DFT results

crystal	symmetry	case	method	remark	result	measured
monoclinic C2H9N4O4As	Cc	-	r²SCAN+D3(BJ)	doubtful: two programs disagree under rVV10	lattice parameter b 6.699 angstrom	-
monoclinic CHN5O3	Cc	-	HSE06+D3	doubtful: two programs disagree under rVV10	lattice parameter b 9.098 angstrom	a = 7.995, b = 9.14, c = 6.227 Å (single crystal, 173 K, single-crystal X-ray diffraction, on the paper's own axes)
triclinic C6H3F5O3Se	P-1	-	r²SCAN+D3(BJ)	doubtful: two programs disagree under rVV10	lattice parameter b 5.194 angstrom	-
orthorhombic AuC6F5	Cmcm	-	r²SCAN+D3(BJ)	-	lattice parameter b 11.22 angstrom; c 5.421 angstrom; density ρ 3.950 g/cm^3; average distance from each atom to its closest neighbor 1.416 angstrom	-
triclinic C8H6N2O2Se4	P-1	-	r²SCAN+D3(BJ)	doubtful	lattice parameter b 6.009 angstrom	-
triclinic C10H16O5	P1	at 0.5 GPa	rVV10	doubtful	lattice parameter b 6.595 angstrom	-
PdAu2F5	C2/m	+2% uniaxial strain along [100]	r²SCAN+D3(BJ)	doubtful	lattice parameter b 10.23 angstrom; shortest Au nearest-neighbour distance 2.090 angstrom; maximum first-shell Au–neighbour separation r_max 2.090 angstrom	-
InSeF	C2/m	-	r²SCAN+D3(BJ)	-	lattice parameter b 3.854 angstrom; c 5.957 angstrom; density ρ 5.561 g/cm^3; average distance from each atom to its closest neighbor 2.297 angstrom; conventional-cell β 113.6 deg	-
orthorhombic CClF3	Cmc21	at 3 GPa	r²SCAN+D3(BJ)	-	lattice parameter b 9.073 angstrom; c 4.370 angstrom; density ρ 2.647 g/cm^3; average distance from each atom to its closest neighbor 1.411 angstrom	-
orthorhombic Sc3Mn2PtGe3	Amm2	ISPIN = 1	r²SCAN	doubtful	lattice parameter b 11.71 angstrom	-
orthorhombic HgCl2	Pnma	-	HSE06+D3	doubtful: two programs disagree under rev-vdW-DF2	lattice parameter b 6.163 angstrom; c 4.435 angstrom	a = 12.735, b = 5.963, c = 4.325 Å (diffraction, on the paper's own axes)
monoclinic NiAu5	C2/m	-	r²SCAN	-	lattice parameter b 2.956 angstrom; c 7.481 angstrom; density ρ 17.58 g/cm^3; average distance from each atom to its closest neighbor 2.704 angstrom; conventional-cell β 112.6 deg	-
monoclinic ordered Ba2AuAs0.5P0.5	P2/m	-	PBEsol	-	lattice parameter b 4.694 angstrom; c 8.133 angstrom; density ρ 6.175 g/cm^3; average distance from each atom to its closest neighbor 3.224 angstrom; conventional-cell β 110.2 deg	-
Au2Cu	Cmcm	-	r²SCAN	doubtful: two programs disagree under PBEsol	lattice parameter b 12.36 angstrom; c 4.168 angstrom; maximum first-shell Au–neighbour separation r_max 3.026 angstrom	-
monoclinic FeO4	C2/c	at 1.5 GPa	HSE06+D3	doubtful: two programs disagree under rev-vdW-DF2	lattice parameter b 4.198 angstrom; c 8.023 angstrom; average distance from each atom to its closest neighbor 1.571 angstrom; Fe-site bond length averaged over the 4 nearest neighbours 1.571 angstrom	-
beta-acetonitrile (C2H3N)	Cmc21	-	HSE06+D3	-	lattice parameter b 5.199 angstrom; c 7.739 angstrom; density ρ 1.128 g/cm^3; average distance from each atom to its closest neighbor 1.112 angstrom; shortest C nearest-neighbour distance 1.090 angstrom; maximum first-shell C–neighbour separation r_max 1.155 angstrom	a = 6.187, b = 5.282, c = 7.887 Å (206 K, diffraction, on the paper's own axes)
C24H56BiI9N4	P-1	+3% uniaxial strain along [010]	HSE06	-	lattice parameter b 11.00 angstrom; density ρ 2.165 g/cm^3; average distance from each atom to its closest neighbor 1.272 angstrom; shortest C nearest-neighbour distance 1.089 angstrom; maximum first-shell C–neighbour separation r_max 1.098 angstrom; mean lateral strain ε_lat -0.113 %	C24H56BiI9N4 (P-1): a = 8.535, b = 10.204, c = 14.076 Å (290 K, X-ray diffraction, on the paper's own axes)
orthorhombic BaSrCuO2F2	Cmcm	-	r²SCAN	doubtful: two programs disagree under PBEsol	lattice parameter b 13.47 angstrom	-
C3H9ISn	P21/m	-	r²SCAN+D3(BJ)	doubtful	lattice parameter b 8.272 angstrom; c 6.897 angstrom; maximum first-shell I–neighbour separation r_max 3.454 angstrom	-
triclinic C6H12O6Re2S2	P-1	-	r²SCAN+rVV10	doubtful	lattice parameter b 7.326 angstrom	a = 6.044, b = 7.345, c = 7.84 Å (single crystal, 173 K, single-crystal X-ray diffraction, on the paper's own axes)
AuCl3	P21/c	+2.25% biaxial strain in the (001) plane	r²SCAN+D3(BJ)	doubtful: two programs disagree under rev-vdW-DF2	lattice parameter b 11.18 angstrom	AuCl3 (P21/c): a = 6.57, b = 11.04, c = 6.44 Å (X-ray cell quoted from Acta Cryst. 11, on the paper's own axes)
orthorhombic CH4N2O	Pnma	-	HSE06+D3	-	lattice parameter b 7.111 angstrom; c 4.864 angstrom; density ρ 1.524 g/cm^3; average distance from each atom to its closest neighbor 1.074 angstrom; shortest C nearest-neighbour distance 1.259 angstrom; maximum first-shell C–neighbour separation r_max 1.345 angstrom	-
monoclinic C22H14N2	P21/c	at 2 GPa	r²SCAN+D3(BJ)	doubtful: two programs disagree under rVV10	lattice parameter b 5.037 angstrom	-
C28H22O2S4	P21/c	at 0.5 GPa	r²SCAN+D3(BJ)	doubtful: two programs disagree under rVV10	lattice parameter b 5.430 angstrom	C28H22O2S4 (P21/c): a = 10.771, b = 5.514, c = 20.877 Å (single crystal, 293 K, single-crystal X-ray diffraction, on the paper's own axes)
orthorhombic Ba2RuPdZn	Imm2	-	r²SCAN	doubtful	lattice parameter b 9.722 angstrom; c 5.959 angstrom; Ba-site bond length averaged over the 15 nearest neighbours 3.556 angstrom	-
orthorhombic IrAuCu4	Pmmm	-	PBEsol	doubtful	lattice parameter b 3.596 angstrom	-
BaCaHgAs2	Cmc21	-	HSE06	doubtful: two programs disagree under PBEsol	lattice parameter b 17.80 angstrom	-
monoclinic C6H7NO3	P21/m	-	r²SCAN+D3(BJ)	doubtful: two programs disagree under rVV10	lattice parameter b 6.094 angstrom	-
orthorhombic SiSe2	Ibam	at 2 GPa	HSE06+D3	doubtful: two programs disagree under rev-vdW-DF2	lattice parameter b 9.500 angstrom	SiSe2 (Ibam): b = 9.68 Å (quoted from Pearson's Handbook, on the paper's own axes)
triclinic C18H10Te4	P-1	at 3 GPa	r²SCAN+D3(BJ)	doubtful: two programs disagree under rVV10	lattice parameter b 7.028 angstrom	-
triclinic C7H6N4S	P-1	-	r²SCAN+D3(BJ)	-	lattice parameter b 8.579 angstrom; c 11.81 angstrom; density ρ 1.544 g/cm^3; average distance from each atom to its closest neighbor 1.228 angstrom; shortest C nearest-neighbour distance 1.087 angstrom; maximum first-shell C–neighbour separation r_max 1.483 angstrom	-
Mn2Fe3Pt2Ni	Pmm2	-	r²SCAN	not the ground state	lattice parameter b 5.564 angstrom; c 5.573 angstrom; density ρ 11.11 g/cm^3; average distance from each atom to its closest neighbor 2.614 angstrom; shortest Fe nearest-neighbour distance 2.596 angstrom; maximum first-shell Fe–neighbour separation r_max 2.870 angstrom	-